Computed values

| Compound | Space group | System | lab value | Theory | Remark | Result |
|---|---|---|---|---|---|---|
| CaAu$_4$P$_2$ | R$\bar{3}$m | - | - | r²SCAN | without LO-TO splitting | highest zone-center phonon 226 cm⁻¹ |
| tin sesquiselenide | P$\bar{3}$m1 | - | - | HSE | - | density of states within about 0.2 eV of the Fermi level 0.352 states/eV per atom |
| Ti4ZnInN2 | P-6m2 | - | - | SOGGA | - | volume 13.3 Å³ per atom |
| Ti$_3$Fe$_2$Ga$_3$ | P$\bar{6}$2m | - | - | MACE-MPA-0 (machine-learned potential) | - | lowest optical phonon at the zone centre (negative if imaginary) 100.5 cm⁻¹ |
| BaAgAl$_2$Si | Imm2 | - | - | r²SCAN | - | density 4.860 g/cm³; mean distance to the nearest neighbour 2.781 Å; lattice constant a 4.363 Å; lattice constant b 4.600 Å; lattice constant c 11.14 Å; mean distance from the Ag site to its 4 nearest neighbours 2.687 Å |
| InCu$_4$Sn | F$\bar{4}$3m | - | - | r²SCAN | - | lowest optical phonon at the zone centre (negative if imaginary) 60.43 cm⁻¹ |
| Ti$_3$Ir$_2$NiGa$_3$ | P$\bar{6}$2m | - | - | MACE-MPA-0 (machine-learned potential) | without LO-TO splitting | highest zone-center phonon 232 cm⁻¹ |
| Cu2Si | P-62m | - | - | r²SCAN | - | phonon-limited resistivity at 300 K 16.2 μΩ cm |
| In$_3$Ga$_3$AlSb$_7$ | R3m | - | - | r²SCAN | - | density 5.374 g/cm³; mean distance to the nearest neighbour 2.697 Å; lattice constant a 4.469 Å; lattice constant c 76.78 Å; mean distance from the Sb site to its 4 nearest neighbours 2.740 Å |
| magnesium sesquicarbide | C2/m | - | - | GGA-PBEsol | - | volume 10.8 Å³ per atom |
| Y6Zn4GaSn | C2/m | - | - | r²SCAN | without LO-TO splitting | highest zone-center phonon 183 cm⁻¹ |
| strontium gallate | P2$_1$/m | - | - | GGA-PBEsol | - | formation energy -2.26 eV per atom |
| ordered Zr$_{0.5}$Ti$_{0.5}$Te$_2$ | P2/m | applied [010]–[100] shear of +3.6% | - | DFT-LDA | - | lowest optical phonon at the zone centre (negative if imaginary) 82.61 cm⁻¹ |
| Hf$_2$NiGa | P4/mmm | - | - | WC | - | density of states within about 0.2 eV of the Fermi level 0.854 states/eV per atom; mean Fermi velocity 3.151 10⁵ m/s |
| ordered GaAs$_{0.8}$Sb$_{0.2}$ | I$\bar{4}$m2 | - | - | GGA-PBEsol | - | volume 23.8 Å³ per atom |
| B2 RuAl | Pm-3m | -4.5% uniaxial strain along [111] | - | CHGNet 0.3.0 (machine-learned potential) | - | energy relative to the unstrained cell 13.43 meV/atom; uniaxial stress, positive in tension -7.884 GPa |
| Ti$_5$Al$_2$ | C2/m | - | - | optB88-vdW | - | density of states within about 0.2 eV of the Fermi level 1.084 states/eV per atom |
| MgZn$_4$SSe$_4$ | R3m | - | - | r²SCAN | - | lowest optical phonon at the zone centre (negative if imaginary) 35.14 cm⁻¹ |
| SrPbCu$_2$P$_2$ | P$\bar{3}$m1 | - | - | PET-OMat-S (machine-learned potential) | - | elastic constant C44 34.40 GPa; Poisson's ratio (Hill average) 0.264; longitudinal speed of sound in a polycrystal 4.292 km/s; transverse speed of sound in a polycrystal 2.430 km/s; elastic Debye temperature 293.4 K |
| Mo3Ru | P4/mmm | - | - | HSE | - | density of states within about 0.2 eV of the Fermi level 0.974 states/eV per atom; mean Fermi velocity 4.052 10⁵ m/s |
| Ba$_3$Lu$_2$O$_7$ | I4/mmm | (110) plane strained biaxially by -1% | - | r²SCAN+D3(BJ)-ATM | - | density of states within about 0.4 eV of the Fermi level 0.806 states/eV per atom; energy relative to the unstrained cell 1.904 meV/atom; mean in-plane stress, positive in tension -2.038 GPa |
| NbCu2 | I4/mmm | on the lattice of NbNi2 | - | vdW-DF3-opt1 | without LO-TO splitting | highest zone-center phonon 298 cm⁻¹ |
| Cu$_2$SiS$_3$ | Cmc2$_1$ | (001) plane strained biaxially by -2% | - | GGA-PBEsol | without LO-TO splitting | highest zone-center phonon 561 cm⁻¹ |
| FeCd$_2$Ag | P4/mmm | (001) plane strained biaxially by +2% | - | HSE12s | - | magnetic moment 0.82 μB per atom |
| LaMgGa$_2$Al | I$\bar{4}$m2 | - | - | GGA-PBEsol | - | bulk modulus 69 GPa |
| CaCdBr$_2$ | R$\bar{3}$m | - | - | DFT-LDA | - | bulk modulus 14 GPa |
| GeBiF$_5$ | C2/c | - | - | TASK | - | hole mass (harmonic mean over directions) 0.814 m_e |
| barium sulfide | R3m | - | BaS (NaCl type, Fm-3m): smallest direct gap = 3.94 eV (single crystal, 2 K, direct gap at X point) | rSCAN | - | computed smallest direct gap 2.870 eV |
| Rh$_3$Pt | I4/mmm | - | - | rMS-RPBEl | - | volume 14.0 Å³ per atom |
| 2H-copper aluminum oxide | P6$_3$/mmc | (11$\bar{2}$0) plane strained biaxially by -3.6% | unstrained CuAlO2 (P63/mmc): a = 2.858, c = 11.293 Å (diffraction); unstrained CuAlO2 (delafossite, R-3m): density = 5.06 g/cm³ | r²SCAN | - | lattice constant a 2.786 Å; lattice constant c 10.89 Å; density 5.405 g/cm³; mean distance to the nearest neighbour 1.808 Å; shortest distance from O to its first shell of neighbours 1.797 Å; longest distance from O to its first shell of neighbours 1.895 Å |
| molybdenum mononitride | P6$_3$/mmc | - | MoN (P63mc): band gap = 0 eV (a metal, no gap) | MS-PBEl | - | computed band gap 0.00 eV |
| MgCdZnTe$_2$Se | C2 | - | - | PET-MAD-S 1.6 (machine-learned potential) | - | transverse speed of sound in a polycrystal 1.871 km/s; elastic Debye temperature 200.6 K |